Simulation summary

* 1T-HfS2: vdW-DF-cx volume 21.8 Å³ per atom
* InGaSb2 (Cm, monoclinic), (010)-oriented surface, 8.5 Å slab: PBEsol calculated band gap 0.00 eV [lab value: bulk Ga0.5In0.5Sb (alloy, F-43m): band gap 0.43 eV]
* RuNbO4 (Cmmm, orthorhombic): MACE-MPA-0 (machine-learned potential) volume 11.7 Å³ per atom
* O3-KCrS2, (11-20)-oriented surface, 5.4 Å slab: PBEsol net magnetic moment 0.52 μB per atom
* AlGaCl6, mercury-for-gallium substitution in a sheet, 1 in every 4 substituted: PBEsol substitution energy 3.43 eV
* Li2SiO3 (Cmc2_1, orthorhombic): PBEsol volume 9.8 Å³ per atom [lab value: volume 9.83 Å³/atom (298 K, diffraction)]
* CoCu3 (Pm-3m, cubic): MACE-MPA-0 (machine-learned potential) volume 11.7 Å³ per atom
* GaAl2N3 (P3m1), P substituting for N (site 5 of 6), 1 in 24: SevenNet-l3i5 (machine-learned potential) substitution energy 3.32 eV
* Nb4CN2 (I-4m2), P substituting for N (site 2 of 2), 1 in 10: PBE density of states within about 0.4 eV of the Fermi level 0.468 states/eV per atom
* Al4As3Sb (R3m, rhombohedral): HSE06 calculated band gap 1.38 eV
* Mg5ZnCdSe7 (Imm2, orthorhombic): LDA energy of mixing from Mg5Zn2Se7 and Mg5Cd2Se7 in the Immm structure -0.242 meV/atom
* CdZnS2 (P3m1, trigonal): Stillinger-Weber (force field) volume 22.2 Å³ per atom
* Ga3AlPAs3 (Cm, monoclinic), (010)-oriented surface, 9.9 Å slab: PBEsol electron affinity 4.40 eV
* SnPtS4 (C2/m, monoclinic): PBE+D3(BJ) mean spacing of the layers 5.405 Å
* HfZr2N3 (Immm, orthorhombic): SevenNet-l3i5 (machine-learned potential) bulk modulus 251 GPa
* Zr4CuHg (P4/mmm, tetragonal), neutral copper vacancy, 24-atom simulation cell: PBE mean outward shift of the defect site's first shell of neighbours -0.041 Å, largest shift of a host atom 0.061 Å